| compound | symmetry | system | experiment | theory | remark | result |
|---|---|---|---|---|---|---|
| trigonal HgPbSTe | No. 156 | - | - | optB88-vdW | doubtful: it includes the strain energy of another functional's geometry | E$_{form}$ -0.16 eV atom⁻¹ |
| monoclinic TaFeO$_2$Se$_2$ | No. 10 | +0.75% uniaxial strain along [001] | - | GGA-PBEsol | - | magnetization M 0.00 μB/atom |
| orthorhombic NiRu$_5$Ge$_3$Si$_3$ | No. 44 | +2.4% uniaxial strain along [010] | - | r²SCAN | - | lattice parameter along the a axis 4.136 Å; b-axis length 12.87 Å; cell parameter along the c axis 5.856 Å; ρ$_{calc}$ 9.232 g/cc; mean distance to the closest neighbouring atom 2.523 Å; minimum distance from Si to its nearest neighbors 2.515 Å |
| orthorhombic ZnCdNiFe | No. 25 | +1.2% biaxial strain in the (001) plane | - | revPBE | - | magnetization M 0.78 μB/atom |
| TaNbCo6 | P-6m2 | +2.4% uniaxial strain along [0001] | - | r²SCAN | - | density of states within about 0.2 eV of the Fermi energy 0.845 states/eV per atom; total energy per atom referenced to zero strain 8.031 meV per atom; axial stress under uniaxial loading (tensile positive) 9.321 GPa |
| Sc2Te2Se | I-4m2 | - | - | SevenNet-0 (machine-learned potential) | - | lowest optical-branch frequency at the BZ center (negative for an imaginary mode) 25.36 cm-1 |
| monoclinic ordered Zn$_3$Ga$_{0.5}$Al$_{1.5}$O$_6$ | No. 8 | +1% biaxial strain in the (001) plane | - | GGA-PBEsol | - | electron band mass 0.25 m0 |
| monoclinic Bi$_3$Se$_4$Br | No. 12 | +0.8% uniaxial strain along [010] | - | SevenNet-l3i5+D3(BJ) (machine-learned potential) | - | total energy per atom referenced to zero strain 0.260 meV per atom; axial stress under uniaxial loading (tensile positive) 0.367 GPa |
| hexagonal PbInAsI$_2$ | No. 187 | on the lattice of YPbAsI2 | - | rVV10 | doubtful | density of states within about 0.2 eV of the Fermi energy 0.222 states/eV per atom |
| monoclinic GeSi$_2$N$_4$ | No. 9 | -0.5% uniaxial strain along [010] | - | DFT-LDA | doubtful | hole effective mass (harmonic mean over directions) 1.439 m0 |
| wurtzite-derived WZn$_3$N$_4$ | - | - | a = 6.56, b = 5.681, c = 5.324 Å (synchrotron powder XRD, on the paper's own axes) | GGA-PBEsol | - | lattice parameter along the a axis 6.496 Å; b-axis length 5.620 Å; cell parameter along the c axis 5.306 Å; ρ$_{calc}$ 7.475 g/cc; mean distance to the closest neighbouring atom 1.929 Å; minimum distance from W to its nearest neighbors 1.866 Å |
| tetragonal ordered MgZr$_{0.5}$Ti$_{0.5}$O$_3$ | No. 87 | - | - | GGA-PBEsol | - | ρ$_{calc}$ 4.164 g/cc; mean distance to the closest neighbouring atom 2.008 Å; lattice parameter along the a axis 5.410 Å; cell parameter along the c axis 7.731 Å; average of the 12 shortest interatomic distances from the Mg site 2.743 Å |
| hexagonal InCoNi | No. 194 | - | - | GGA-PBE | - | density of states within about 0.2 eV of the Fermi energy 1.272 states/eV per atom; spin polarization P close to the Fermi level -48.76 %; maximum local spin moment 0.790 Bohr magnetons |
| monoclinic Pt$_3$TiSi$_4$ | No. 6 | - | - | WC | - | density of states within about 0.2 eV of the Fermi energy 0.571 states/eV per atom |
| NiGaAl2 | P42/mnm | - | - | GGA-PBE | - | cell volume per atom 15.8 Å³ per atom |
| cubic TiSiO$_4$ | No. 216 | - | - | BLYP | - | cell volume per atom 21.5 Å³ per atom |
| AuCu3-type Ga$_3$Sc | - | - | - | GGA-PBE | - | shear modulus (VRH average) 35.97 GPa; aggregate Young's modulus Y (VRH) 92.54 GPa; C$_{11}$ 125.7 GPa; C$_{12}$ 45.50 GPa; C$_{44}$ 33.45 GPa; ν$_{VRH}$ 0.286 |
| Mo4S3O5 | - | sheet | - | GGA-PBEsol | without LO-TO splitting | ω$_{max}$(Γ) 663 cm-1 |
| orthorhombic Pt$_2$CoNi | No. 65 | +2% biaxial strain in the (010) plane | - | MACE-MPA-0 (machine-learned potential) | - | cell volume per atom 13.7 Å³ per atom |
| WMo | Cmme | at 6 GPa | - | EAM (force field) | - | lowest optical-branch frequency at the BZ center (negative for an imaginary mode) 104.4 cm-1 |
| orthorhombic MoGeSi | No. 43 | - | - | r²SCAN | - | cell volume per atom 14.2 Å³ per atom |
| monoclinic Fe$_5$Mn$_5$B$_4$Si$_2$ | No. 8 | -2% biaxial strain in the (001) plane | - | GGA-PBEsol | - | density of states within about 0.4 eV of the Fermi energy 0.894 states/eV per atom; spin polarization P close to the Fermi level -5.21 %; maximum local spin moment 1.669 Bohr magnetons; total energy per atom referenced to zero strain 9.775 meV per atom; ⟨σ$_∥$⟩ (tension positive) -8.094 GPa |
| tetragonal ZnPb$_2$F$_6$ | No. 139 | - | - | DFT-LDA | - | bulk modulus B$_0$ 92 GPa |
| TiO2 | P3221 | +1.2% biaxial strain in the (11-20) plane | unstrained TiO2 (rutile, P42/mnm): density = 4.25 g/cm³ (from X-ray cell) | GGA-PBEsol | - | lattice parameter along the a axis 5.742 Å; cell parameter along the c axis 6.349 Å; ρ$_{calc}$ 2.226 g/cc; mean distance to the closest neighbouring atom 1.811 Å; minimum distance from Ti to its nearest neighbors 1.808 Å; distance from Ti to its farthest first-shell neighbor 1.814 Å |
| tetragonal Ag$_6$AuPd | No. 123 | - | - | rVV10 | doubtful: it includes the strain energy of another functional's geometry | E$_{form}$ -0.04 eV atom⁻¹ |
| antiperovskite ZnCo$_3$N | - | spins ferromagnetic | - | revPBE | - | magnetization M 0.59 μB/atom |
| tetragonal Ni$_5$PtCo$_2$ | No. 123 | - | - | EAM (force field) | - | bulk modulus B$_0$ 189 GPa |
| Ga2PAs | P3m1 | +1.6% uniaxial strain along [0001], other dimensions held | GaP0.5As0.5 (alloy, F-43m): smallest direct gap = 2.04 eV (polycrystal, 1e+17 carriers per cm³, 300 K, electroreflectance) | HSE06@PBE | - | calculated direct band gap 1.610 eV |
| ScPb2SbO6 | Fm-3m | - | - | SCAN | - | calculated band gap 2.97 eV |
| orthorhombic ordered Hf$_{0.25}$Zr$_{0.75}$O$_2$ | No. 38 | - | - | GGA-PBE | - | calculated band gap 4.15 eV |
| VNb2TaO8 | Cmm2 | - | - | GGA-PBEsol | - | density of states within about 0.4 eV of the Fermi energy 0.472 states/eV per atom; spin polarization P close to the Fermi level 27.85 %; maximum local spin moment 1.934 Bohr magnetons |
| hexagonal NbTa$_2$N$_3$ | No. 189 | - | - | GGA-PBE | - | E$_{form}$ -1.16 eV atom⁻¹ |